Calculated properties

HSE run on Cu3SbSe4 [I-42m] finished: calculated band gap = 0.00 eV; vs observed: band gap = 0.31 eV
AM05 run on Sb3Sc4Se [Pmm2] finished: calculated band gap = 0.00 eV
HSE06+D3(BJ) run on 2H-niobium(IV) selenide, uniaxially strained by -1% along [11-20] finished: calculated band gap = 0.00 eV; vs observed: unstrained NbSe2 (P63/mmc): band gap = 0 eV (a metal, no gap)
GGA-PBEsol run on Mn5SeTe4 [I-4m2], spin-restricted finished: calculated band gap = 0.00 eV
HSE run on AlO6Y3 [R3], at 9 GPa finished: calculated band gap = 6.22 eV
r²SCAN run on Co2Cu2Ni3 [C2/m] finished: calculated band gap = 0.00 eV
optPBE-vdW run on BiNaO6RuSb [R3], biaxial ε∥ = -1.2%, (0001) plane finished: calculated band gap = 0.00 eV
HSE run on SnTiS3Te [P3m1] finished: calculated band gap = 0.00 eV
EV93 run on Zn2Sn2P3Sb [C2] finished: calculated band gap = 0.74 eV
r2SCAN+rVV10+SOC run on Ba2Cu3FeGa10 [Cm], at 10 GPa finished: calculated band gap = 0.00 eV
r²SCAN run on Ga2GeMn2Y2 [C2/m] finished: calculated band gap = 0.00 eV
evGW0@r2SCAN run on magnesium gallium oxide (MgGa2O4) [Pnma] finished: calculated band gap = 5.50 eV